DFT results

| Crystal | Space group | System | experiment | Functional | Remark | Result |
|---|---|---|---|---|---|---|
| Au-Ag-In compound Au<sub>4</sub>Ag<sub>2</sub>In<sub>3</sub> | C2/m, monoclinic | - | - | r2SCAN meta-GGA | - | V/N 19.7 A^3/atom |
| aluminum zirconium carbide (AlZr<sub>5</sub>C<sub>6</sub>) | C2/m, monoclinic | - | - | r2SCAN meta-GGA | - | E<sub>f</sub> -0.72 eV atom⁻¹ |
| barium copper gold silicide (Ba<sub>4</sub>CuAuSi<sub>6</sub>) | Fmm2, orthorhombic | - | - | r2SCAN meta-GGA | - | density of states N(E) averaged over approximately E<sub>F</sub> ± 0.4 eV 0.307 states/eV per atom; G<sub>H</sub> 43.61 GPa; E<sub>VRH</sub> 105.4 GPa; Voigt-Reuss-Hill Poisson ratio ν<sub>VRH</sub> 0.209; polycrystalline longitudinal sound velocity 4.750 km s⁻¹; polycrystalline shear wave velocity 2.882 km s⁻¹ |
| silver sodium indium sulfide (AgNaIn<sub>2</sub>S<sub>4</sub>) | I-42m, tetragonal | - | - | PET-OMat-S (machine-learned potential) | - | V/N 26.2 A^3/atom |
| Fe-Pd-Cu compound FePdCu<sub>2</sub> | I-4m2, tetragonal | - | - | HSEsol | - | density of states N(E) averaged over approximately E<sub>F</sub> ± 0.2 eV 0.266 states/eV per atom; spin polarisation of the electronic states near the Fermi level -23.91 %; maximum site-projected spin moment 3.397 μB |
| palladium nickel indium antimonide (PdNi<sub>2</sub>InSb) | P3m1, trigonal | (0001) plane strained biaxially by +3% | - | MACE-MPA-0 (machine-learned potential) | - | V/N 17.5 A^3/atom |
| Ta-Cr compound Ta<sub>5</sub>Cr<sub>3</sub> | P4/mmm, tetragonal | - | - | HSE06 hybrid DFT | - | V/N 15.5 A^3/atom |
| indium lead iodide (InPbI<sub>3</sub>) | Cmcm, orthorhombic | - | - | AM05 | - | average electron effective mass 0.33 m_e |
| Pd-Co-Sn compound Pd<sub>2</sub>CoSn<sub>4</sub> | C2/m, monoclinic | - | - | MACE-MPA-0 (machine-learned potential) | without LO-TO splitting | ω<sub>max</sub>(Γ) 200 cm⁻¹ |
| hafnium manganese arsenide (HfMn<sub>2</sub>As<sub>2</sub>) | I4/mmm, tetragonal | - | - | rSCAN | - | V/N 14.7 A^3/atom |
| Zn3Sn5 | Pmmm | - | - | DFT-LDA | - | E<sub>f</sub> 0.19 eV atom⁻¹ |
| Cr-Fe-Al compound CrFe<sub>5</sub>Al<sub>2</sub> | I4/mmm, tetragonal | uniaxial strain ∥ [001]: +1.2% | - | PET-OMat-S (machine-learned potential) | - | V/N 11.4 A^3/atom |
| SnSiO4 | P312 | +3% biaxial strain in the (0001) plane | - | CHGNet 0.3.0 (machine-learned potential) | - | strain energy per atom 15.09 meV atom⁻¹; ⟨σ<sub>∥</sub>⟩ (tension positive) 4.131 GPa |
| In<sub>2</sub>B<sub>3</sub>AsSb<sub>4</sub> | R3m, rhombohedral | - | - | r2SCAN meta-GGA | - | density 5.921 g cm⁻³; average nearest-neighbor distance 2.332 Å; lattice constant a 3.968 Å; unit-cell edge length c 50.84 Å; mean distance d<sub>avg</sub> of the 4 nearest atoms from the B site 2.350 Å |
| CO<sub>2</sub> | P4<sub>2</sub>/mnm, tetragonal | at 1.5 GPa | CO2 (alpha-CO2 (cubic), Pa-3): highest zone-centre phonon 2344 cm⁻¹ (film, 65 K, infrared transmission spectroscopy) | PET-MAD-S 1.6+D3(BJ) (machine-learned potential) | without LO-TO splitting | ω<sub>max</sub>(Γ) 2288 cm⁻¹ |
| VRhPd6 | P4/mmm | - | - | DFT (PBEsol) | - | density of states N(E) averaged over approximately E<sub>F</sub> ± 0.4 eV 1.376 states/eV per atom; maximum site-projected spin moment 0.398 μB |
| Co6NiPd | Pm | Pm order with 56% unlike pairs | - | DFT (PBEsol) | - | V/N 11.0 A^3/atom |
| defect chalcopyrite CoGa<sub>2</sub>S<sub>4</sub> | - | FM configuration | - | PBE0 | - | magnetization M 0.43 μB per atom |
| Hg4Zn4SeSTe6 | P1, #1 | - | - | optPBE-vdW | doubtful: it includes the strain energy of another functional's geometry | E<sub>f</sub> -0.27 eV atom⁻¹ |
| LiAlSnPbO<sub>6</sub> | R3, rhombohedral | - | - | r2SCAN meta-GGA | - | average electron effective mass 0.33 m_e |
| vanadium molybdenum oxide (VMo<sub>2</sub>O<sub>8</sub>) | P-3m1, trigonal | - | - | DFT-LDA | - | density of states N(E) averaged over approximately E<sub>F</sub> ± 0.4 eV 0.301 states/eV per atom; spin polarisation of the electronic states near the Fermi level 59.58 %; maximum site-projected spin moment 0.727 μB |
| CH4N2O | P21212 | at 2 GPa | - | DFT-LDA | - | V/N 6.8 A^3/atom |
| Pb<sub>5</sub>ZnSeTe<sub>5</sub> | P3m1, trigonal | - | - | TPSSh | - | calculated smallest valence-to-conduction band gap at the same k-point 1.237 eV |
| HfTi<sub>2</sub>PdNi<sub>3</sub>P<sub>4</sub> | Pm, monoclinic | (001) plane strained biaxially by -2% | - | HSE06 hybrid DFT | - | V/N 13.7 A^3/atom |